DFT results

Compound  Space group  Case  observed  Functional  Remark  Result
LiB2C4  Amm2  (010) surface, 11.8 Å film  -  PET-OMAD-S (machine-learned potential)  -  E$_{surf}$ 3.78 J m⁻²
AlGa2F9  P-3m1  -  -  GGA-PBEsol  -  average ε$_{∞}$ 2.064; isotropically averaged refractive index n(λ → ∞) 1.437; n$_{e}$ − n$_{o}$ 0.000
potassium selenide  I4/mmm, No. 139  substitutional Bi impurity at the Se site, under +1.5% of biaxial strain in the (001) plane, 1 in 8  -  GGA-PBEsol  -  lattice parameter a 5.468 Å; unit cell dimension c 7.702 Å; ⟨d⟩ from the doped site to its 8 NNs 3.503 Å; lattice volume change on a per-atom basis 2.140 %
Cu$_{5}$Ni  P2/m, No. 10  -  -  GGA-PBE  -  density of electronic states g(E) within roughly 0.2 eV on either side of the Fermi level 0.436 states/eV per atom
wurtzite aluminum phosphide  -  -  AlP (cubic, F-43m): formation enthalpy = -164.4 kJ/mol, or -0.8519 eV/atom (298 K)  LDA  doubtful: it includes the strain energy of another functional's geometry  formation energy -0.62 eV atom⁻¹
ordered Si$_{0.25}$Ge$_{0.75}$  R3m, No. 160  -  -  GGA-PBE  -  lattice parameter a 4.021 Å; unit cell dimension c 19.69 Å; theoretical density 4.444 g/cm^3; average nearest-neighbor distance 2.446 Å; minimum interatomic distance excluding H atoms 2.429 Å
VZr$_{2}$HfN$_{4}$  Cmmm, No. 65  -  -  GGA-PBEsol  -  density of electronic states g(E) within roughly 0.4 eV on either side of the Fermi level 0.385 states/eV per atom; electron spin polarization in an energy window around E$_{F}$ 2.28 %; largest local spin magnetic moment μ$_{spin}$ 0.950 Bohr magnetons; energy relative to the composition-weighted average of Hf$_{3}$VN$_{4}$ and Zr$_{3}$VN$_{4}$ in their Cmmm forms 6.859 meV atom⁻¹
NbTiO$_{4}$(100) slab  I$\bar{4}$m2, No. 119  3.9 Å film  -  GGA-PBE  -  workfunction 4.03 eV
α-cristobalite-like carbon dioxide(001) slab  -  4.2 Å film  -  MACE-MPA-0 (machine-learned potential)  -  E$_{surf}$ -0.54 J m⁻²
NiCoFe$_{2}$  Pmma, No. 51  -  -  optB88-vdW  -  magnetic moment per atom 1.72 μ_B/atom
Zn$_{2}$MgO$_{3}$  Pmm2, No. 25  neutral O-site vacancy (site 4 of 4), 24-atom cell  Zn2MgO3 (alloy, P63mc): band gap = 3.99 eV (film, optical transmission)  HSE06@PBE  -  calculated largest energy gap near the Fermi level 2.011 eV; calculated E$_{LUMO}$ − E$_{HOMO}$ 2.011 eV
Sb$_{2}$Se$_{2}$Te  -  isolated sheet  -  PBE+D3  -  IP 5.51 eV